First-principles data

PBE gives GeSiN2O in Cc (+0.5% biaxial strain in the (100) plane) (remark: doubtful) a direction-averaged hole mass mh (harmonic mean) of 5.715 m0.

r2SCAN gives Au2CuInSn4 in P2/m an average volume per atom of 23.6 Å^3/atom.

MACE-MPA-0 (machine-learned potential) gives Ta3Nb3Ge2 in R32 a heat of formation of -0.26 eV per atom.

r2SCAN predicts that HfNiGe2Si2 in F222 (on the lattice of TiNiGe2Si2) has a mean density of states in a window of roughly ±0.2 eV centred on EF of 0.501 states/eV per atom.

LDA gives H2CdO2 in Cm (+2% uniaxial strain along [100]) an average volume per atom of 9.4 Å^3/atom. In the lab, unstrained H2CdO2 (Cm) shows a volume of 9.85 Å³/atom (diffraction).

PBEsol predicts that Ga2ScAlO6 in P1 (+1.5% biaxial strain in the (100) plane) has a length of lattice vector a of 6.140 Å, a lattice parameter b of 6.425 Å, a unit cell dimension c of 6.751 Å, a crystal density of 4.668 g cm⁻³, a mean NN distance of 1.863 Å and a minimum first-shell distance around Al of 1.768 Å.

PBEsol gives KCuVN2 in P-4m2 (-2% uniaxial strain along [110]) an average volume per atom of 14.7 Å^3/atom.

LDA predicts that AlTaS4 in P-6m2 has an average volume per atom of 17.2 Å^3/atom.

LDA predicts that layered Li2MnO3 in C2/m (at 6 GPa) has a maximum local spin moment of 2.491 μ_B. Experiment gives Li2MnO3 (C2/m) at ambient pressure an ordered moment of 2.345 μB (for Mn, 6 K, neutron powder diffraction).

PET-OMAD-S (machine-learned potential) gives lithium indate in R-3m (+0.75% uniaxial strain along [0001]) (remark: without LO-TO splitting) a maximum zone-center phonon frequency (no LO-TO splitting) of 470 cm-1.

SCAN predicts that lanthanum hexaboride in Pm-3m (+1.5% uniaxial strain along [001]) has an average volume per atom of 10.3 Å^3/atom. In experiments on unstrained LaB6 (Pm-3m), the volume is 10.26 Å³/atom (diffraction).

vdW-DF-cx predicts that Cd2I3Cl in R-3m (+1.6% biaxial strain in the (0001) plane, other dimensions held) (remark: doubtful) has a direction-averaged hole mass mh (harmonic mean) of 0.761 m0.

PBEsol predicts that ε-zirconium(II) hydride has a softest optical mode frequency at q = 0 (negative if unstable) of 1069 cm-1.

optB88-vdW gives rock salt zirconium(III) nitride (+0.75% uniaxial strain along [001]) an average volume per atom of 12.3 Å^3/atom. As measured, unstrained ZrN (Fm-3m) has a volume of 11.99 Å³/atom (diffraction).

PBE gives SrGe6N8 in Imm2 (remark: doubtful: it includes the strain energy of another functional's geometry) a heat of formation of -0.16 eV per atom.

rVV10 gives MoSeTe in P-6m2 (-3% biaxial strain in the (0001) plane) (remark: without LO-TO splitting) a maximum zone-center phonon frequency (no LO-TO splitting) of 327 cm-1.

PBEsol+D3 gives Zn5S3Te2 in R3m (remark: doubtful: it includes the strain energy of another functional's geometry) a heat of formation of -0.51 eV per atom.

SevenNet-l3i5 (machine-learned potential) predicts that PdCoGeSi in P4mm (remark: doubtful: it relaxed to a cell whose proportions differ from the given one's by over 8%) has an average volume per atom of 14.0 Å^3/atom.

PBE gives Be12Cr in I4/mmm (on the lattice of Be12Ta) a net magnetic moment μ of 0.13 μB per atom. Experimentally, unstrained Be12Cr (Mn12Th type, I4/mmm) has a saturation moment per atom of 0.023 μB.

PBE gives Mg2Cu3Zn in R-3m a mean density of states in a window of roughly ±0.2 eV centred on EF of 0.403 states/eV per atom.

PBEsol gives Cd2Sn in P63/mmc (at 6 GPa) an average volume per atom of 21.7 Å^3/atom.

PBE predicts that V3Mn in Cmmm (+2.4% uniaxial strain along [001]) has a length of lattice vector a of 2.909 Å, a lattice parameter b of 4.197 Å, a unit cell dimension c of 8.337 Å, a crystal density of 6.780 g cm⁻³, a mean NN distance of 2.475 Å and a minimum first-shell distance around Mn of 2.449 Å.

PET-OMAD-S (machine-learned potential) gives CaHfPt2 in Amm2 an average volume per atom of 19.5 Å^3/atom.

PET-OMat-S (machine-learned potential) predicts that AlMoN2 in P63/mmc has an average volume per atom of 9.5 Å^3/atom.